When TbFe6Ga6 (Immm, No. 71) is calculated with GGA-PBE, the energy of formation is -0.31 eV/atom. When Mn3Ru3In2C2 (P4mm, No. 99) is calculated with r²SCAN (remark: doubtful: it includes the strain energy of another functional's geometry), the energy of formation is -0.05 eV/atom. When SrCaBi (I4/mmm, No. 139) is calculated with AM05 (remark: doubtful: it includes the strain energy of another functional's geometry), the energy of formation is -0.69 eV/atom. We ran GGA-PBEsol on LiHg5O3F5 (R3m, No. 160) and found that its energy of formation is -1.06 eV/atom. When InB2N2P (P3m1, No. 156) is calculated with GGA-PBEsol, the energy of formation is 0.00 eV/atom. We ran GGA-PBEsol on Hg3Zn3TeS2Se3 (P31m, No. 157) (remark: doubtful: it includes the strain energy of another functional's geometry) and found that its energy of formation is -0.37 eV/atom. We ran r²SCAN+rVV10 on PbPtS4 (P-3m1, No. 164) (remark: doubtful: it relaxed to a cell whose proportions differ from the given one's by over 8%) and found that its energy of formation is -0.31 eV/atom. When NaCd4P3 (R-3m, No. 166) is calculated with PET-OMat-S (machine-learned potential), the energy of formation is -0.16 eV/atom. We ran GGA-PBE on A15 Mo3Ga (Pm-3n) and found that its energy of formation is -0.17 eV/atom. In experiments on it, the formation enthalpy is -66.4 kJ/mol, or -0.172 eV/atom (powder, high-temperature direct synthesis calorimetry). We ran GGA-PBEsol on Cd4Hg2SeTe5 (P3m1) and found that its energy of formation is -0.31 eV/atom. When δ-TaN is calculated with rSCAN (remark: doubtful: it includes the strain energy of another functional's geometry), the energy of formation is -1.01 eV/atom. In experiments on TaN (phase not stated), the formation enthalpy is -252 kJ/mol (298 K). When Pt2Ge (P63/mmc, No. 194) is calculated with GGA-PBE, the energy of formation is -0.22 eV/atom. We ran SevenNet-l3i5 (machine-learned potential) on Sr2Pt5Cd5 (P-6m2, No. 187) and found that its energy of formation is -0.51 eV/atom. When ScGe (Cmcm, No. 63) is calculated with PET-MAD-S 1.6 (machine-learned potential), the energy of formation is -0.90 eV/atom. When TiNbGeSi3 (C222, No. 21) is calculated with PET-OMat-S (machine-learned potential), the energy of formation is -0.49 eV/atom. We ran PBE+U on Sr3MnTaO7 (Aea2) and found that its energy of formation is -3.10 eV/atom. When Y2Bi2PCl (P3m1, No. 156) is calculated with PET-OMat-S (machine-learned potential) (remark: doubtful: it includes the strain energy of another functional's geometry), the energy of formation is -0.75 eV/atom. We ran r²SCAN on Ag2BeSiO4 (Pc, No. 7) (remark: doubtful: it includes the strain energy of another functional's geometry) and found that its energy of formation is -1.96 eV/atom. When 4Hb-TaS2 is calculated with PBE+D3(BJ), the energy of formation is -1.17 eV/atom. As measured, TaS2 (hexagonal) has a formation enthalpy of -354 kJ/mol (298 K). We ran GGA-PBEsol on PtNiGe2 (P21/m, No. 11) and found that its energy of formation is -0.45 eV/atom. When NbPtNi (Imm2, No. 44) is calculated with GGA-PBEsol, the energy of formation is -0.52 eV/atom. We ran PBE+D3(BJ) on Sb2SeTe2 (R3m, No. 160) and found that its energy of formation is -0.16 eV/atom. We ran GGA-PBE on Li2H2AsCl (Pmm2, No. 25) and found that its energy of formation is -0.62 eV/atom. When CoRhAl2 (Imm2, No. 44) is calculated with GGA-PBE, the energy of formation is -0.82 eV/atom. We ran PET-MAD-S 1.6 (machine-learned potential) on ordered Ta0.25Nb0.75W (Cmmm, No. 65) and found that its energy of formation is -0.02 eV/atom. When Ge6S3Se2Te (P2/m, No. 10) is calculated with GGA-PBEsol, the energy of formation is -0.19 eV/atom. When ordered Ta0.5Nb0.5Bi (Pc, No. 7) is calculated with GGA-PBEsol, the energy of formation is 0.38 eV/atom. When TbNiSn3 (Pm-3m, No. 221) is calculated with GGA-PBE, the energy of formation is -0.23 eV/atom. When Ti2N2O (Cmc21, No. 36) is calculated with RPBE (remark: doubtful: it includes the strain energy of another functional's geometry), the energy of formation is -1.75 eV/atom. We ran LDA on HfSnS4 (C2/m, No. 12) and found that its energy of formation is -1.20 eV/atom. We ran GGA-PBEsol on AuTlMn3O8 (Cm) and found that its energy of formation is -1.28 eV/atom. We ran GGA-PBE on Mn2Fe4CdPb (R-3m, No. 166) and found that its energy of formation is 0.45 eV/atom.